Calculated properties

Compound & Symmetry & System & measured & Method & Remark & Result \\
\hline
AuSbF4 & Cmmm & - & - & HSE06@PBE & - & calculated band gap 1.71 eV \\
CaAl2HfO6 & R32 & under 7.5 GPa pressure & - & HSE06@PBE & - & calculated band gap 5.96 eV \\
Rb2TeCl6 & Fm-3m & - & optical gap = 2.38 eV (300 K, diffuse reflectance) & HSE06@PBE & - & calculated band gap 3.07 eV \\
VNbO4 & Cm & - & - & AM05 & - & total magnetic moment per atom 0.29 Bohr magnetons per atom \\
Ba2LiScO4 & P4/mmm & (001)-plane biaxial strain: +1%, cell clamped out of plane & - & HSE06 & - & calculated lowest direct bandgap 3.160 eV \\
C15 HfZn2 & Fd-3m & - & volume = 16.34 Å³/atom (diffraction) & PBEsol & - & volume per atom 15.8 A^3/atom \\
V2CGe MAX phase & - & - & - & PBEsol & - & enthalpy of formation -0.56 eV/atom \\
Al4P3As & P-4m2 & - & - & GW (G0W0 from PBEsol) & - & calculated lowest direct bandgap 2.154 eV \\
SiC & Imm2 & - & - & LDA & - & electronic density of states near the Fermi level (within about 0.2 eV) 0.189 states/eV per atom \\
InGa3N2As2 & Amm2 & - & - & LDA & - & enthalpy of formation -0.15 eV/atom \\
Bi-V & - & - & Bi (R-3m): density = 9.807 g/cm³ (293 K) & PBEsol & - & cell parameter a 3.912 Å; density 11.59 g/cm³; ⟨dNN⟩ 3.388 Å \\
GaN & - & - & shear modulus = 121 GPa (hexagonal, Voigt average of measured single-crystal stiffnesses), Young's modulus = 305 GPa (hexagonal, Voigt average of measured single-crystal stiffnesses), C11 = 377 GPa (wurtzite, single crystal, 300 K, ultrasound resonance), C12 = 145 GPa (298 K), C13 = 106 GPa (wurtzite) & PBE & - & isotropic shear modulus μ (Hill approximation) 104.0 GPa; Hill-averaged Young's modulus 260.7 GPa; elastic stiffness coefficient c11 329.0 GPa; elastic stiffness coefficient c12 118.9 GPa; elastic stiffness coefficient c13 82.13 GPa \\
Pb2HfTiO6 & I4/m & -2.25% biaxial strain in the (001) plane & - & PBE & - & perpendicular strain ε⊥ along the (001) normal 1.951 % \\
Si2GeSn & R3m & (0001)-plane biaxial strain: -3.6%, cell clamped out of plane & - & MACE-MPA-0 (machine-learned potential) & - & strain-induced change in total energy 33.12 meV per atom; avg. in-plane stress (+ = tension) -6.459 GPa \\
Mn2RhGa & P4/mmm & - & - & PET-OMat-S (machine-learned potential) & without LO-TO splitting & highest Γ-point phonon frequency 248 cm^-1 \\
BiSbSe3 & - & 2D sheet & - & PBE & - & average electron effective mass 0.11 mₑ \\